trigonal NiAuPb2 (space group P-3m1), under biaxial strain of -1.2% in the (10-10) plane by DFT-PBEsol (remark: without LO-TO splitting) -> highest optical phonon frequency at Γ 215 1/cm
orthorhombic InTaO4 (space group Cmmm), +1% strain applied along the [100] axis by DFT-PBEsol (remark: without LO-TO splitting) -> highest optical phonon frequency at Γ 781 1/cm; vs experimental value: unstrained InTaO4 (P2/c): highest zone-centre phonon 829 cm⁻¹ (powder, Raman scattering)
tetragonal BeCN2 (space group I-4m2) by DFT-PBEsol (remark: without LO-TO splitting) -> highest optical phonon frequency at Γ 2155 1/cm
monoclinic Sr6AsN (space group C2/m), -3% strain applied along the [100] axis by CHGNet 0.3.0 (machine-learned potential) (remark: without LO-TO splitting) -> highest optical phonon frequency at Γ 227 1/cm
cubic ordered RuGa0.5Al0.5 (space group Fm-3m) by SOGGA (remark: without LO-TO splitting) -> highest optical phonon frequency at Γ 333 1/cm
KGaTe2 (space group I4/mcm) by HISS (remark: without LO-TO splitting) -> highest optical phonon frequency at Γ 239 1/cm
tetragonal Ga4PAsSb2 (space group P-4m2), with the lattice vectors of In4PAsSb2 by SevenNet-l3i5 (machine-learned potential) (remark: without LO-TO splitting) -> highest optical phonon frequency at Γ 238 1/cm
tetragonal CaYPt2 (space group P4/mmm) by DFT-HSE06 (remark: without LO-TO splitting) -> highest optical phonon frequency at Γ 229 1/cm